DFT results

In the lab, bulk Ag2 Ge1 S3 (Cmc21) shows a smallest direct gap of 2.13 eV (powder, UV-vis diffuse reflectance). At the hybrid DFT (HSE06) level, the (010) facet of Ag2 Ge1 S3 (P21/c, #14) (9.7 Å thick film) shows a calculated direct band gap of 2.635 eV.
According to HSE06+D3(BJ), a sheet of HfVSnS6 (Cm) (1 layer) has a calculated band gap of 1.15 eV.
According to MVS, Mg2RhAl3 (P63/mmc) has a near-Fermi-level density of states (DOS, window half-width ≈ 0.4 eV) of 0.374 states/eV per atom.
According to DFT (r2SCAN), Ni substituting for Al (next to 6 Al and 6 Zn) in Zn2Al3 (P-3m1) (1 in 21) has a near-Fermi-level density of states (DOS, window half-width ≈ 0.4 eV) of 0.382 states/eV per atom.
According to DFT (PBEsol), the (100) facet of Ag1 Cd1 Cs1 Te2 (I-4m2, #119) (6.8 Å thick film) has a surface energy of 0.35 J/m2.
At the r2SCAN+SOC level, a neutral vacancy on the sulfur sublattice (site 9 of 9) in a sheet of Hf1 S9 Se1 Sn4 (30-atom supercell, elemental reference states) (remark: doubtful: it includes the strain energy of another functional's geometry) shows a formation energy E_f of 1.98 eV.
At the DFT (r2SCAN) level, Si4 Ta3 Ti1 Zr1 (P21, #4) shows a mean interatomic distance between titanium and its 12 nearest neighbouring atoms of 2.983 Å and a mean interatomic distance between zirconium and its 12 nearest neighbouring atoms of 2.993 Å.
At the vdW-DF3-opt1 level, the (100) surface of Pd2CuIn (I4/mmm) (6.1 Å film) shows a near-Fermi-level density of states (DOS, window half-width ≈ 0.2 eV) of 0.368 states/eV per atom.
According to MS2, the (001) facet of iron trialuminide (FeAl3) (P42/mnm, #136) (15.7 Å thick film) has an IP of 3.88 eV.
At the hybrid DFT (HSE06) level, an isolated sheet of Mn1 Ni2 S6 (C2/m, #12) (2 monolayers) shows an electron affinity χ of 5.40 eV.
At the OFR2 level, ZnAu11Ga9Sb9 (P31m) shows a near-Fermi-level density of states (DOS, window half-width ≈ 0.4 eV) of 0.369 states/eV per atom.
According to PET-OMAD-S (machine-learned potential), the (010) surface of Y2Au (Pnma) (14.7 Å film) has a surface energy of 1.04 J/m2.